First-principles data

HISS predicts that orthorhombic Hf3Nb3Ir2 (space group Pmm2, orthorhombic) has a density of states within about 0.2 eV of the Fermi level of 0.447 states/eV per atom.
r2SCAN predicts that orthorhombic Sn6AlGaN2 (space group Amm2, orthorhombic) (remark: doubtful) has a density of states within about 0.2 eV of the Fermi level of 0.359 states/eV per atom.
LDA predicts that Bi3Se4 (space group R-3m) (-1% biaxial strain in the (0001) plane) has a density of states within about 0.2 eV of the Fermi level of 0.448 states/eV per atom, an energy relative to the unstrained cell of 1.305 meV/atom and a mean in-plane stress, positive in tension of -0.706 GPa.
SCAN+rVV10 predicts that Pd3Sn (space group P63/mmc) (on the lattice of Ag3Sn) has a density of states within about 0.2 eV of the Fermi level of 0.400 states/eV per atom.
Measurements on UCu2Si2 (I4/mmm) find an ordered moment of 2 μB (for U, neutron powder diffraction). PBEsol+SOC gives tetragonal UCu2Si2 (space group P4/nmm, tetragonal) a density of states within about 0.2 eV of the Fermi level of 1.464 states/eV per atom, a largest spin moment on one atom of 1.635 μB and a largest orbital moment on one atom, in size of 2.327 μB.
LDA predicts that tetragonal Au2In4Pb (space group I4mm, tetragonal) has a density of states within about 0.2 eV of the Fermi level of 0.452 states/eV per atom.
LDA predicts that monoclinic InB3P3As (space group Cm, monoclinic) has a density of states within about 0.2 eV of the Fermi level of 0.052 states/eV per atom.
r2SCAN gives tetragonal Ni3Mg (space group I4/mmm, tetragonal) (on the lattice of Pd3Mg) (remark: doubtful: the average over energy may be far from the value at the Fermi level itself, and can even change the other way) a density of states within about 0.2 eV of the Fermi level of 0.963 states/eV per atom.
HSE06 gives monoclinic Hf2WAl2Ga (space group C2/m, monoclinic) (+2.25% shear strain between [001] and [010]) a density of states within about 0.2 eV of the Fermi level of 0.437 states/eV per atom, an energy relative to the unstrained cell of 2.686 meV/atom and a shear stress of 2.212 GPa.
HSE06 predicts that tetragonal InGe2 (space group I4/mmm, tetragonal) (remark: doubtful: it relaxed to a cell whose proportions differ from the given one's by over 8%) has a density of states within about 0.2 eV of the Fermi level of 0.385 states/eV per atom and a mean Fermi velocity of 12.82 10⁵ m/s.
r2SCAN gives theta-TaN (-1.2% biaxial strain in the (10-10) plane) a density of states within about 0.2 eV of the Fermi level of 0.022 states/eV per atom, an energy relative to the unstrained cell of 8.209 meV/atom and a mean in-plane stress, positive in tension of -10.44 GPa.
HSE06 gives Ti3Fe4Ga (space group P4/mmm) (+4.5% biaxial strain in the (001) plane) a density of states within about 0.2 eV of the Fermi level of 0.277 states/eV per atom.
LDA predicts that tetragonal HfTe (space group P4/nmm, tetragonal) (+3.6% biaxial strain in the (001) plane) has a density of states within about 0.2 eV of the Fermi level of 0.484 states/eV per atom, a mean Fermi velocity of 3.176 10⁵ m/s, an energy relative to the unstrained cell of 35.51 meV/atom and a mean in-plane stress, positive in tension of 6.814 GPa.
LDA predicts that rhombohedral Ga3AlPSb3 (space group R3m, rhombohedral) (+0.5% biaxial strain in the (0001) plane) has a density of states within about 0.2 eV of the Fermi level of 0.046 states/eV per atom.
WC gives tetragonal MgInSnSb (space group P4mm, tetragonal) (-0.75% uniaxial strain along [001]) (remark: doubtful) a density of states within about 0.2 eV of the Fermi level of 0.416 states/eV per atom and a mean Fermi velocity of 9.307 10⁵ m/s.
LDA gives trigonal Nb3S4Se2 (space group P3m1, trigonal) (on the lattice of Re3S4Se2) a density of states within about 0.2 eV of the Fermi level of 0.895 states/eV per atom.
r2SCAN+D3(BJ) gives trigonal Hf2NbS3Te3 (space group P3m1, trigonal) a density of states within about 0.2 eV of the Fermi level of 0.473 states/eV per atom.
PBEsol gives tetragonal Re4FeAl5 (space group P4/mmm, tetragonal) a density of states within about 0.2 eV of the Fermi level of 1.058 states/eV per atom.
In the lab, Fe2AlB2 (Cmmm) shows an ordered moment of 1.22 μB (for Fe, 5 K, SQUID saturation magnetization per Fe atom). PBEsol gives Fe2AlB2 MAB phase a density of states within about 0.2 eV of the Fermi level of 0.507 states/eV per atom, a spin polarisation near the Fermi level of -11.33 % and a largest spin moment on one atom of 1.209 μB.
In experiments on unstrained CoO (NaCl type, Fm-3m), the ordered moment is 3.8 μB (for Co, extrapolated to 0 K). PBEsol gives cubic CoO (space group Fm-3m, cubic) (+0.8% biaxial strain in the (110) plane) (remark: not the ground state) a density of states within about 0.2 eV of the Fermi level of 1.954 states/eV per atom, a mean Fermi velocity of 1.386 10⁵ m/s, a spin polarisation near the Fermi level of -68.89 %, a largest spin moment on one atom of 2.354 μB, an energy relative to the unstrained cell of -0.671 meV/atom and a mean in-plane stress, positive in tension of -1.115 GPa.
LDA gives orthorhombic SrIr2B2 (space group Fddd, orthorhombic) (+4.5% biaxial strain in the (001) plane) a density of states within about 0.2 eV of the Fermi level of 0.268 states/eV per atom.
PBEsol gives FeGeAl (space group I4mm) a density of states within about 0.2 eV of the Fermi level of 0.272 states/eV per atom, a mean Fermi velocity of 4.256 10⁵ m/s, a spin polarisation near the Fermi level of 58.08 % and a largest spin moment on one atom of 1.108 μB.
LDA gives rhombohedral In3Te2 (space group R-3m, rhombohedral) (at 3 GPa) a density of states within about 0.2 eV of the Fermi level of 0.325 states/eV per atom.
r2SCAN+rVV10 gives trigonal TaW2S2Se4 (space group P3m1, trigonal) a density of states within about 0.2 eV of the Fermi level of 0.296 states/eV per atom.
WC predicts that NbNi2 (space group Fd-3m) (+1.6% biaxial strain in the (001) plane) has a density of states within about 0.2 eV of the Fermi level of 1.694 states/eV per atom.
HSEsol predicts that Au2InBi (space group P4/mmm) (remark: doubtful: the k-mesh, or the interpolation on it, may be too coarse) has a density of states within about 0.2 eV of the Fermi level of 0.416 states/eV per atom and a mean Fermi velocity of 9.603 10⁵ m/s.
vdW-DF-C09 gives Ti4Al3 (space group P6/mmm) (-1% uniaxial strain along [11-20]) a density of states within about 0.2 eV of the Fermi level of 0.582 states/eV per atom.
PBEsol predicts that hexagonal Cu6SbSn (space group P-6m2, hexagonal) has a density of states within about 0.2 eV of the Fermi level of 0.238 states/eV per atom.
PBEsol gives tetragonal InMn2Rh3 (space group P4/mmm, tetragonal) (+1.6% uniaxial strain along [001], other dimensions held) a density of states within about 0.2 eV of the Fermi level of 0.646 states/eV per atom, a spin polarisation near the Fermi level of 74.82 %, a largest spin moment on one atom of 3.441 μB, a magnetocrystalline anisotropy (positive for an easy axis) of 0.101 meV/atom, a magnetocrystalline anisotropy per volume (positive for an easy axis) of 1.118 MJ/m³ and an orbital moment of the most magnetic element of 0.029 μB.
vdW-DF2 gives trigonal SnV2S5Te (space group P3m1, trigonal) (+1.5% biaxial strain in the (0001) plane, other dimensions held) a density of states within about 0.2 eV of the Fermi level of 0.332 states/eV per atom, a spin polarisation near the Fermi level of 46.36 %, a largest spin moment on one atom of 1.227 μB, an energy relative to the unstrained cell of 4.467 meV/atom and a mean in-plane stress, positive in tension of 2.124 GPa.
r2SCAN predicts that orthorhombic HfPd3Si5 (space group Imm2, orthorhombic) has a density of states within about 0.2 eV of the Fermi level of 0.310 states/eV per atom.
TPSS predicts that BaNi3 (space group R-3m) has a density of states within about 0.2 eV of the Fermi level of 0.902 states/eV per atom and a mean Fermi velocity of 2.864 10⁵ m/s.